Calculated properties

compound; symmetry; case; functional; remark; bulk elastic modulus [GPa]; experiment
W3Te4; P63/m; -; DFT-LDA; -; 75; -
Nb4Mo2Si3Ge; Immm; -; PET-OMat-S (machine-learned potential); -; 194; -
IrMn8; I4/mmm; -; r2SCAN meta-GGA; "not the ground state; doubtful"; 317; -
CaTl2Bi2; P6_3/mmc; -; MACE-MPA-0 (machine-learned potential); -; 20; -
PdCu2Ag; P4/mmm; -; HSE06 hybrid DFT; -; 127; -
SrSbAsO6; P-31m; -; SevenNet-l3i5 (machine-learned potential); -; 96; -
alpha-MoB2; P6/mmm; -; DFT (PBEsol); -; 321; bulk modulus 317 GPa (powder, synchrotron XRD in a diamond anvil cell to 32.1 GPa)
KAuCdS2; P2/c; in the KAuCdSe2 lattice; PET-MAD-S 1.6 (machine-learned potential); -; 14; -
Ta2WAl; P4/mmm; -; optPBE-vdW; -; 193; -
BaBiSbO6; P312; on the lattice of BaBiAsO6; SevenNet-0 (machine-learned potential); -; 105; -
ThCu2As2; P-3m1; -; r2SCAN meta-GGA; doubtful: the cell is unstable against strain in DFT; 102; -
WNi2; C2/m; -; PET-OMat-S (machine-learned potential); -; 239; -
Sc2CoIn8; P4/mmm; -; HSE06 hybrid DFT; -; 73; -
K2Rb2TeSe; Imma; -; MACE-MPA-0 (machine-learned potential); -; 13; -
Ir2Co3PtAl2; Pmmm; -; DFT (PBEsol); -; 221; -
Nb2Co2GaP; I-42d; -; MACE-MPA-0 (machine-learned potential); -; 167; -